First-principles data

1. Rb2K2Zn2SnSi (space group Amm2): HLE16 calculated direct band gap 0.983 eV
2. Hf11Mo (space group Immm): GGA-PBEsol (remark: without LO-TO splitting) top zone-centre optical mode 208 cm^-1
3. C5H10N2O5 (space group C2/c), P = 1 GPa: rVV10 (remark: doubtful) mh* (harmonic average over directions) 8.377 m_e
4. PtTa2S2Se4 (space group P3m1): rev-vdW-DF2 average volume per atom 21.6 A^3/atom
5. InSeF (space group C2/m): r²SCAN (remark: doubtful: it includes the strain energy of another functional's geometry) E_form -1.59 eV atom⁻¹
6. Hf3InN (space group Pm-3m): PET-OMAD-S (machine-learned potential) VRH shear modulus G 54.26 GPa, aggregate Young's modulus Y (VRH) 145.0 GPa, elastic stiffness coefficient c11 238.1 GPa, elastic stiffness coefficient c12 102.5 GPa, elastic stiffness coefficient c44 46.71 GPa, Voigt-Reuss-Hill Poisson ratio ν_VRH 0.336
7. TiPt2Al (space group P4/mmm), biaxially strained by -1% in the (001) plane: EAM (force field) (remark: doubtful: it relaxed to a cell whose proportions differ from the given one's by over 8%) wavenumber of the lowest-lying optical phonon at the Brillouin zone centre (negative if imaginary) 61.68 cm^-1
8. body-centered cubic argon: SCAN (remark: doubtful) mh* (harmonic average over directions) 3.511 m_e
9. Ti3SiB (space group Cmcm): GGA-PBEsol wavenumber of the lowest-lying optical phonon at the Brillouin zone centre (negative if imaginary) 151.3 cm^-1
10. Y2FeC2 (space group C2/m), biaxially strained by +3% in the (001) plane: GGA-PBEsol cell parameter a 11.09 Å, cell parameter along the b axis 5.120 Å, lattice constant c 6.506 Å, crystal density 5.446 g/cm3, mean NN distance 2.074 Å, min. C–1NN distance 1.849 Å
11. C14H4S12 (space group P-1), (010) plane strained biaxially by +2.4%, remaining dimensions unchanged: HSE06+D3(BJ) calculated band gap Eg 2.05 eV
12. ZnHg2S2Se (space group Cmc21): TPSSh calculated band gap Eg 0.89 eV
13. HP2-silicon(IV) sulfide: GGA-PBEsol average volume per atom 22.0 A^3/atom; vs experimental value: SiS2 (I-42d): volume = 21.34 Å³/atom (diffraction)
14. MoInO4 (space group Cmmm): BEEF-vdW mh* (harmonic average over directions) 1.538 m_e, largest on-site spin moment 0.904 Bohr magnetons
15. C4H10Br2CuN10 (space group P-1), at 2 GPa: HSEsol calculated band gap Eg 2.92 eV
16. CoPt3GeSi3 (space group Pm): MACE-MPA-0 (machine-learned potential) bulk elastic modulus 177 GPa